Computed values

Within PET-OMAD-S (machine-learned potential), Be$_2$Hf$_2$AlSb (P$\bar{6}$m2) is found to have a compression modulus of 112 GPa.

Within PBE, SrHfRu2Si2 (P4mm) is found to have a unit-cell parameter a of 4.150 Å, a cell length c of 7.174 Å, a mass per unit volume of 7.046 g/cm3 and an average nearest-neighbor distance of 2.611 Å.

As measured, CdTe (F-43m) has a shear modulus of 14.2 GPa. As measured, CdTe (cubic, F-43m) has a Young's modulus of 36.52 GPa. Within LDA+SOC, cinnabar-type cadmium telluride (P3$_2$21) is found to have a Voigt–Reuss–Hill shear modulus of 18.33 GPa, a polycrystalline Young's modulus (Hill) of 49.02 GPa, a single-crystal elastic constant C11 of 69.69 GPa, a single-crystal elastic constant C12 of 33.22 GPa, a single-crystal elastic constant C13 of 42.81 GPa and a single-crystal elastic constant C33 of 77.38 GPa.

Within PBEsol, thortveitite-type scandium disilicate (+2% (001) biaxial strain, out-of-plane dimension fixed) is found to have a strain-induced change in total energy of 9.552 meV per atom and an average in-plane stress (tensile positive) of 6.847 GPa.

Within PBEsol, HfZrO$_4$ (HZO) (Pmmn) ((001) in-plane biaxial strain of -1%) is found to have a unit-cell parameter a of 3.533 Å, a length of lattice vector b of 3.534 Å, a cell length c of 10.36 Å, a mass per unit volume of 8.573 g/cm3, an average nearest-neighbor distance of 2.057 Å and a shortest Hf–X distance (X in the first shell) of 2.051 Å.

Within LDA, Hf$_5$ZrN$_6$ (P$\bar{6}$m2) (pressurized to 8 GPa) is found to have a density of states within about 0.4 eV of the Fermi energy of 0.245 states/eV per atom.

Within PBEsol, Ti$_3$VO$_6$ (R3) (under uniaxial strain of +1.5% in the [11$\bar{2}$0] direction) is found to have a total magnetic moment per atom of 0.10 μB per atom.

Within GFN1-xTB (tight binding), GaP (gallium phosphide) (+2.4% (001) biaxial strain, out-of-plane dimension fixed) is found to have a softest optical mode frequency at q = 0 (negative if unstable) of 274.5 cm⁻¹.

Within PBE, Mo$_3$Fe$_3$B (Fd$\bar{3}$m) is found to have a cell volume per atom of 12.3 A^3/atom.

Within PBEsol, CoCu$_2$Al (R$\bar{3}$m) is found to have a total magnetic moment per atom of 0.42 μB per atom.

Experiment gives AlN (phase not stated) a band gap of 6.2 eV (extrapolated to 0 K, Varshni fit). Within GW (G0W0 from PBE), AlN (aluminum nitride) (P6$_3$/mmc) is found to have a calculated energy band gap of 3.26 eV.

SnSi$_3$ (R3m) (under uniaxial strain of +1% in the [11$\bar{2}$0] direction) was studied in AM05, where its softest optical mode frequency at q = 0 (negative if unstable) equals 76.17 cm⁻¹.

Within HSE06@PBE, γ-germanium nitride ((111) in-plane biaxial strain of +1%) is found to have a calculated energy band gap of 3.21 eV.

Within mBJ, MgZnGe2O6 (R3) is found to have a calculated energy band gap of 3.15 eV.

Within PET-OMat-S (machine-learned potential), Rb$_4$PCl (P$\bar{6}$m2) (pressurized to 0.5 GPa) is found to have a cell volume per atom of 36.7 A^3/atom.

Within AM05, W$_4$S$_5$Se$_3$ (P3m1) ((0001) in-plane biaxial strain of -1%) is found to have a reciprocal of the direction-averaged inverse hole effective mass of 0.927 m₀.

Within LDA, CoVSe$_4$ (Cmmm) (pressurized to 10 GPa) is found to have a unit-cell parameter a of 7.650 Å, a length of lattice vector b of 7.811 Å, a cell length c of 3.370 Å, a mass per unit volume of 7.021 g/cm3, an average nearest-neighbor distance of 2.270 Å and a shortest Se–X distance (X in the first shell) of 2.259 Å.

In$_4$SiGe$_3$O$_{14}$ (R$\bar{3}$m) was studied in PBE (remark: doubtful), where its reciprocal of the direction-averaged inverse hole effective mass equals 3.924 m₀.

PbCaTi$_2$O$_6$ (P4/mmm) was studied in GLLB-SC, where its calculated direct band gap equals 3.859 eV.

Within PBE, CuCr$_4$AlTe$_8$ (F$\bar{4}$3m) is found to have a calculated energy band gap of 0.00 eV.

In the lab, YTaO4 (phase not stated) shows an optical gap of 5.2 eV (luminescence excitation spectrum). Within GW (G0W0 from PBE), YTaO$_4$ (yttrium tantalate) (I$\bar{4}$m2) is found to have a calculated energy band gap of 3.94 eV.

MoSiAs (P4/nmm) was studied in AM05, where its density of states within about 0.2 eV of the Fermi energy equals 0.571 states/eV per atom, its Voigt–Reuss–Hill shear modulus equals 91.12 GPa, its polycrystalline Young's modulus (Hill) equals 233.1 GPa, its single-crystal elastic constant C11 equals 249.5 GPa, its single-crystal elastic constant C12 equals 154.3 GPa and its single-crystal elastic constant C13 equals 118.2 GPa.

CdMgC2S6 (R-3) (+1% biaxial strain in the (0001) plane) was studied in r2SCAN, where its cell volume per atom equals 19.4 A^3/atom.

Within PBEsol, Hg$_2$Sb$_2$Te$_5$ (P3m1) (P3m1 ordering, 43% unlike pairs) is found to have a cell volume per atom of 29.3 A^3/atom.

TiNb$_2$N$_3$ (P4/mmm) (+1.12% shear, axes [110] and [001]) was studied in PBEsol, where its density of states within about 0.4 eV of the Fermi energy equals 0.464 states/eV per atom, its strain-induced change in total energy equals 0.358 meV per atom and its tangential stress equals 1.105 GPa.

Within PBEsol, Zn$_2$HfPbO$_6$ (R3) (remark: doubtful) is found to have a reciprocal of the direction-averaged inverse hole effective mass of 4.139 m₀.

Fe$_2$SeTe (P$\bar{6}$m2) was studied in SevenNet-0 (machine-learned potential), where its cell volume per atom equals 17.4 A^3/atom.

LuBiGa$_2$O$_6$ (P$\bar{3}$m1) was studied in SevenNet-l3i5 (machine-learned potential), where its softest optical mode frequency at q = 0 (negative if unstable) equals 55.95 cm⁻¹.

In experiments on SrBiO2Cl (Cmcm), the band gap is 3.5 eV (powder). Within PBE, SrBiO$_2$Cl (Cmcm) is found to have a calculated energy band gap of 3.47 eV.

Co$_2$PdSi$_6$ (P$\bar{3}$m1) (at the lattice parameters of Co$_2$NiSi$_6$) was studied in PBE, where its density of states within about 0.2 eV of the Fermi energy equals 0.232 states/eV per atom.

Within PBE, SiGe5N8 (Pm) (+2% biaxial strain in the (001) plane) is found to have a CBM effective mass of 0.25 m₀.

NaBiS$_2$ (sodium bismuth sulfide) (I4$_1$/amd) was studied in PBE, where its mass per unit volume equals 5.133 g/cm3, its average nearest-neighbor distance equals 2.832 Å, its unit-cell parameter a equals 5.689 Å, its cell length c equals 11.84 Å and its min. NN distance for Bi equals 2.826 Å.